Within r²SCAN+D3, LiV<sub>3</sub>O<sub>8</sub> (No. 11) (remark: without LO-TO splitting) is found to have a highest optical phonon frequency at Γ of 1068 cm-1. Within r²SCAN+D3, ZB GaAs (remark: without LO-TO splitting) is found to have a highest optical phonon frequency at Γ of 270 cm-1. Measurements on GaAs (F-43m) find a highest zone-centre phonon of 267.5 cm⁻¹ (zone-centre TO phonon). Within SCAN, KI (No. 225) (remark: without LO-TO splitting) is found to have a highest optical phonon frequency at Γ of 103 cm-1. When KI (Fm-3m) is measured, the highest zone-centre phonon is 101 cm⁻¹ (film, far-infrared transmission). alpha-CsCl was studied in r²SCAN+D3 (remark: without LO-TO splitting), where its highest optical phonon frequency at Γ equals 101 cm-1. When CsCl (Pm-3m) is measured, the highest zone-centre phonon is 101 cm⁻¹ (film, far-infrared transmission). Sn<sub>4</sub>As<sub>3</sub> (No. 166) was studied in vdW-DF3-opt2 (remark: without LO-TO splitting), where its highest optical phonon frequency at Γ equals 164 cm-1. Experiment gives Sn4As3 (R3m) a highest zone-centre phonon of 178 cm⁻¹ (single crystal, polarized Raman). ZnAl<sub>2</sub>O<sub>4</sub> spinel (No. 227) was studied in HSE06+D3 (remark: without LO-TO splitting), where its highest optical phonon frequency at Γ equals 805 cm-1. In experiments on it, the highest zone-centre phonon is 758 cm⁻¹ (single crystal, Raman). rock-salt EuS (Fm-3m) was studied in revPBE (remark: without LO-TO splitting), where its highest optical phonon frequency at Γ equals 180 cm-1. As measured, it has a zone-centre TO phonon of 178 cm⁻¹ (300 K). Within PET-MAD, harmonic, on a structure that the potential relaxed and DFT didn't, delafossite CuInO<sub>2</sub> (remark: without LO-TO splitting) is found to have a highest optical phonon frequency at Γ of 659 cm-1. As measured, it has a highest zone-centre phonon of 678 cm⁻¹ (3-layer polytype, powder, Raman). Ta<sub>4</sub>AlC<sub>3</sub> (No. 194) was studied in vdW-DF3-opt2 (remark: without LO-TO splitting), where its highest optical phonon frequency at Γ equals 681 cm-1. In the lab, Ta4AlC3 (P63/mmc) shows a highest zone-centre phonon of 685 cm⁻¹ (α, highest Raman-active mode, E1g, Raman spectroscopy). CaF2 (Fm-3m) was studied in OFR2 (remark: without LO-TO splitting), where its highest optical phonon frequency at Γ equals 326 cm-1. Measurements on it find a highest zone-centre phonon of 320 cm⁻¹ (fluorite, Raman spectroscopy). Within DFT-PBEsol, diamond-cubic Ge (No. 227) (remark: without LO-TO splitting) is found to have a highest optical phonon frequency at Γ of 285 cm-1. In the lab, it shows a highest zone-centre phonon of 301 cm⁻¹ (Raman spectroscopy). zircon LuVO<sub>4</sub> was studied in PBEsol, harmonic, on the crystal relaxed again in that (remark: without LO-TO splitting), where its highest optical phonon frequency at Γ equals 906 cm-1. When it is measured, the highest zone-centre phonon is 899 cm⁻¹ (Raman). Within optB86b-vdW, Rb<sub>2</sub>ZrF<sub>6</sub> (No. 164) (remark: without LO-TO splitting) is found to have a highest optical phonon frequency at Γ of 566 cm-1. Within PBE0, rock-salt MnO (remark: without LO-TO splitting) is found to have a highest optical phonon frequency at Γ of 247 cm-1. In the lab, it shows a highest zone-centre phonon of 293.6 cm⁻¹ (rhombohedrally distorted rock salt, type-II antiferromagnetic, single crystal, 4.3 K, inelastic neutron scattering). Ag<sub>2</sub>WO<sub>4</sub> (No. 34) was studied in hybrid DFT (HSE06) (remark: without LO-TO splitting), where its highest optical phonon frequency at Γ equals 923 cm-1. In experiments on Ag2WO4 (Fd-3m), the highest zone-centre phonon is 912 cm⁻¹ (powder, micro-Raman). rock-salt CrN was studied in revPBE+D3 (remark: without LO-TO splitting), where its highest optical phonon frequency at Γ equals 559 cm-1. Measurements on CrN (Fm-3m) find a highest zone-centre phonon of 403 cm⁻¹ (film, 300 K, far-infrared ellipsometry). Within MS2, rutile-type RuO<sub>2</sub> (remark: without LO-TO splitting) is found to have a highest optical phonon frequency at Γ of 713 cm-1. Measurements on it find a highest zone-centre phonon of 715 cm⁻¹ (rutile, B2g, highest of Raman-active modes only, Raman scattering). zero-dimensional perovskite Cs<sub>4</sub>PbBr<sub>6</sub> (No. 167) was studied in DFT-PBE (remark: without LO-TO splitting), where its highest optical phonon frequency at Γ equals 115 cm-1. As measured, Cs4PbBr6 (R-3c) has a highest zone-centre phonon of 126 cm⁻¹ (film, Raman spectroscopy). Within PET-OMat, harmonic, on a structure that the potential relaxed and DFT didn't, 1T-ZrSe<sub>2</sub> (No. 164) (remark: without LO-TO splitting) is found to have a highest optical phonon frequency at Γ of 241 cm-1. NaNO<sub>2</sub> (No. 44) was studied in SCAN (remark: without LO-TO splitting), where its highest optical phonon frequency at Γ equals 1362 cm-1. In experiments on it, the highest zone-centre phonon is 1320 cm⁻¹ (ferroelectric, 298 K, nu1 internal mode, A1; only TO frequencies listed). LiH (No. 225) was studied in r²SCANh (remark: without LO-TO splitting), where its highest optical phonon frequency at Γ equals 607 cm-1. When LiH (Fm-3m) is measured, the highest zone-centre phonon is 592.4 cm⁻¹. olivine-type LiNiPO<sub>4</sub> was studied in r²SCAN+D3 (remark: without LO-TO splitting), where its highest optical phonon frequency at Γ equals 1139 cm-1. 413 MAX phase AlTi<sub>4</sub>N<sub>3</sub> was studied in PET-MAD, harmonic, on a structure that the potential relaxed and DFT didn't (remark: without LO-TO splitting), where its highest optical phonon frequency at Γ equals 594 cm-1. Experiment gives it a highest zone-centre phonon of 596 cm⁻¹ (highest Raman-active mode, E1g, Raman spectroscopy). YBCO (Ba2YCu3O7) was studied in rVV10 (remark: without LO-TO splitting), where its highest optical phonon frequency at Γ equals 553 cm-1.